Simulation summary

* Pd3Au3Cu2 (space group Immm): DFT-r2SCAN cell volume per atom 15.0 Å³ per atom
* SrAg2GaSi, (100)-oriented slab, roughly 9 angstroms thick, using the ordered phase's crystallographic axes, outermost silver atoms replaced by zinc: DFT-PBEsol WF 3.64 eV
* monoclinic HfZr2TiS8 (space group P2), freestanding sheet, 2 layers thick: mBEEF conduction band minimum below the vacuum level 5.69 eV
* hexagonal Ti4GeC2P (space group P-6m2), neutral germanium interstitial, 32 atoms per supercell, pure elements as reference: optB86b-vdW (remark: doubtful: it includes the strain energy of another functional's geometry) formation energy E_f 3.15 eV
* tetragonal BaMgZnGa2 (space group I-4m2): MACE-MPA-0 (machine-learned potential) bulk modulus B 36 GPa
* Ga5Al2As7 (space group Imm2), Si substituting for Ga (site 3 of 3), 1 in 10: BEEF-vdW (remark: doubtful: it includes the strain energy of another functional's geometry) energy of substitution 1.40 eV
* tetragonal TiTa2(110) surface (space group I4/mmm), slab thickness = 13.9 Å: PBEsol+SOC N(E) within ~0.2 eV of EF 1.576 states/eV per atom
* MgCdZnS3 (space group Cm), neutral H interstitial, 36-atom cell: r²SCANh calculated widest DOS gap near the Fermi level EF 1.734 eV, calculated gap between the highest occupied and lowest unoccupied levels 0.973 eV, net spin magnetisation per cell 1 Bohr magnetons, largest single-site spin moment (m_max) 0.168 Bohr magnetons
* tetragonal MnGa3(100) surface (space group P42/mnm), slab thickness = 6.2 Å: DFT-HSE06 calculated energy gap 0.00 eV
* Ti2Ni, (101)-oriented slab, ~14 Å slab cut parallel to {310} of the cubic parent structure, with Sc occupying the outermost Ti sites: DFT-PBEsol WF 2.84 eV
* cubic V(001) surface (space group Pm-3n), slab thickness = 8.9 Å: DFT-HSE06 calculated energy gap 0.00 eV; vs expt.: bulk V (Im-3m): band gap = 0 eV (a metal, no gap)
* monoclinic HfSSe (space group P21/m), freestanding sheet, 2 layers thick: r²SCAN+D3(BJ) ionization energy 6.08 eV
* rhombohedral Zn8SSe7 (space group R3m), neutral zinc interstitial, 48 atoms per supercell, pure elements as reference: r²SCAN+rVV10 (remark: doubtful: it includes the strain energy of another functional's geometry) formation energy E_f 3.03 eV
* TiMo4S8Se2, neutral sulfur vacancy (site 2 of 8) in a sheet, 30 atoms per supercell, pure elements as reference: r²SCAN+SOC (remark: doubtful: it includes the strain energy of another functional's geometry) formation energy E_f 2.81 eV
* Cd4SnS4Se (space group R3m): DFT-PBEsol bulk modulus B 76 GPa
* orthorhombic Mg4La2IrRh (space group Amm2), lithium dopant on a magnesium site (next to 2 Ir, 5 La, 4 Mg and 1 Rh), 1/12 substitution: SCAN+rVV10 N(E) within ~0.4 eV of EF 0.613 states/eV per atom
* monoclinic NiCu7 (space group P2/m), neutral nickel vacancy, 32-atom supercell, Ni-rich conditions: DFT-PBEsol formation energy E_f 1.44 eV
* tetragonal V8MoW3Ni4 (space group I4/mmm): HSE12 calculated energy gap 0.00 eV
* rhombohedral RbNa2Au3Bi2 (space group R-3m), neutral sodium vacancy, 32 atoms per supercell, pure elements as reference: MACE-MPA-0 (machine-learned potential) formation energy E_f 0.99 eV
* orthorhombic Nb3MoCN2(010) surface (space group Immm), slab thickness = 10.9 Å: DFT-PBEsol WF 3.59 eV
* Sn3PtTe8 (space group P-3m1): SG4 formation enthalpy -0.22 eV per atom
* ZrVO4 (space group C2/m), F substituting for O (site 2 of 4), 12.5% F: BLYP+U net spin magnetisation per cell 3 Bohr magnetons, largest single-site spin moment (m_max) 1.876 Bohr magnetons
* hexagonal Zn7Al (space group P-6m2), neutral zinc vacancy (site 2 of 3), 48-atom supercell, Zn-rich conditions: DFT (LDA) (remark: doubtful: it includes the strain energy of another functional's geometry) formation energy E_f 0.42 eV
* Mg3Zr (space group P63/mmc), neutral Mg vacancy, 24-atom cell: DFT-r2SCAN N(E) within ~0.4 eV of EF 0.681 states/eV per atom
* tetragonal Ca4YSe5(110) surface (space group I4/m), slab thickness = 13.0 Å: DFT-r2SCAN N(E) within ~0.2 eV of EF 0.260 states/eV per atom
* trigonal CoSb2O6(11-20) surface (space group P-31m), slab thickness = 10.4 Å: DFT-r2SCAN (remark: not the ground state) ionization energy 6.33 eV
* rhombohedral Al4HfZr2C6 (space group R-3m), neutral zirconium interstitial, calculated in a cell of 52 atoms: DFT-r2SCAN N(E) within ~0.4 eV of EF 0.066 states/eV per atom
* tetragonal La5Cu4Zn (space group P4/mmm): GAM N(E) within ~0.2 eV of EF 1.150 states/eV per atom
* CdMnBr4 (space group R-3m), Ga substituting for Mn, 1 in 4: rev-vdW-DF2 (remark: doubtful: the moment doesn't fit the electron count, so bands are partly filled on this k-mesh) net spin magnetisation per cell 14.21 Bohr magnetons, largest single-site spin moment (m_max) 4.372 Bohr magnetons
* orthorhombic Na3BaCa2Sb2Bi (space group Amm2): DFT-r2SCAN formation enthalpy -0.95 eV per atom
* monoclinic ZrMo2O8 (space group C2/m), hafnium dopant on a zirconium site, 1/4 substitution: DFT-r2SCAN (remark: doubtful: it includes the strain energy of another functional's geometry) energy of substitution -0.33 eV
* tetragonal MnFe2Rh9 (space group P4/mmm), neutral rhodium vacancy (site 1 of 4), calculated in a cell of 48 atoms: DFT-PBEsol (remark: not the ground state; doubtful) net spin magnetisation per cell 35.59 Bohr magnetons